DFT results

Task: estimate the PBE result for AuCrO2 (11-20) [R-3m, rhombohedral] (4.6 Å thick film).
Answer: VBM depth below vacuum 4.5 eV

Task: estimate the HSE06@PBE result for rock salt lead selenide (0 0 1) [Fm-3m, cubic] (9.2 Å thick film).
Answer: VBM depth below vacuum 4.6 eV

Task: estimate the SCAN result for the (110) surface of PbSn4Te5 [I4/mmm] (12.9 Å film).
Answer: VBM depth below vacuum 4.2 eV

Q: What does PBE give for a sheet of WMoS4 [C2/m] (4 layers)?
A: The VBM depth below vacuum is 5.2 eV.

Q: What does PBEsol give for Zn2AsI (11-20) [P3m1, trigonal] (8.3 Å thick film)?
A: The VBM depth below vacuum is 5.2 eV.

Task: estimate the HSE06@PBE result for the (11-20) surface plane of NaBiS2 (sodium bismuth sulfide) [R-3m, rhombohedral] (6.0 Å thick film).
Answer: VBM depth below vacuum 4.8 eV

Task: estimate the LAK result for high-temperature barium germanate (0 0 1) (19.3 Å thick film).
Answer: VBM depth below vacuum 5.5 eV

Q: What does PBE give for orthorhombic copper germanium selenide (1 0 0) [Imm2, orthorhombic] (4.0 Å thick film)?
A: The VBM depth below vacuum is 4.4 eV.

Q: What does MS2 give for a sheet of SnPtS4 [C2/m, monoclinic] (2L)?
A: The VBM depth below vacuum is 6.3 eV.

Task: estimate the HSE06@PBE result for the (1 1 0) surface plane of GaP (gallium phosphide) (15.6 Å thick film).
Answer: VBM depth below vacuum 5.7 eV
As measured, it has an ionisation energy of 5.98 eV (single crystal, (110) face, 1x1 surface).

Q: What does PBEsol give for Cd3SSe2 (11-20) [P-3m1, trigonal] (7.9 Å thick film)?
A: The VBM depth below vacuum is 5.3 eV.

Task: estimate the MS2 result for Li4PH (0 0 1) [I4_1/a, tetragonal] (12.1 Å thick film).
Answer: VBM depth below vacuum 3.5 eV

Task: estimate the MS2 result for a sheet of 2H-tungsten ditelluride [P6_3/mmc, hexagonal] (4L).
Answer: VBM depth below vacuum 4.7 eV

Task: estimate the HSE06@PBE result for a sheet of rhombohedral BiI3 [R-3] (2 layers).
Answer: VBM depth below vacuum 6.9 eV
Measurements on BiI3 (R-3) find an ionisation energy of 6 eV (film, ultraviolet photoelectron spectroscopy).

Q: What does PBEsol give for ordered In0.5Ga0.5N (1 1 0) [I-42d, tetragonal] (6.8 Å thick film)?
A: The VBM depth below vacuum is 5.4 eV.

Task: estimate the r2SCAN+D3(BJ) result for the (100) surface of GaAl2As3 [I-4m2] (10.1 Å film).
Answer: VBM depth below vacuum 5.5 eV

Task: estimate the rev-vdW-DF2 result for a sheet of InGa3Se4 [Cm] (2 layers) (remark: doubtful).
Answer: VBM depth below vacuum 5.6 eV

Q: What does PBE give for Sn4GeSeTe4 (11-20) [R3m, rhombohedral] (8.8 Å thick film)?
A: The VBM depth below vacuum is 4.6 eV.

Task: estimate the r2SCAN result for the (1 1 0) surface plane of LiGaO2 (lithium gallate) [P4/mmm, tetragonal] (6.4 Å thick film).
Answer: VBM depth below vacuum 5.9 eV

Task: estimate the PBEsol result for ordered Sc0.5In0.5N (1 1 0) [P4/mmm, tetragonal] (4.6 Å thick film).
Answer: VBM depth below vacuum 3.8 eV

Q: What does LDA+SOC give for the (11-20) surface of CuPt-ordered In2PAs [R3m] (8.4 Å film)?
A: The VBM depth below vacuum is 5.2 eV.

Task: estimate the r2SCAN+rVV10 result for the (010) surface of In3AlP4 [Cm] (6.2 Å film).
Answer: VBM depth below vacuum 5.6 eV

Q: What does HSE06 give for a sheet of GaS?
A: The VBM depth below vacuum is 6.7 eV.

Task: estimate the PBE result for the (100) surface of chalcostibite CuSbS2 [Pnma] (6.0 Å film).
Answer: VBM depth below vacuum 5.0 eV
Experiment gives CuSbS2 (Pnma) an ionisation energy of 4.98 eV (thermally treated, after in vacuo surface cleaning, residual Na and oxide, XPS).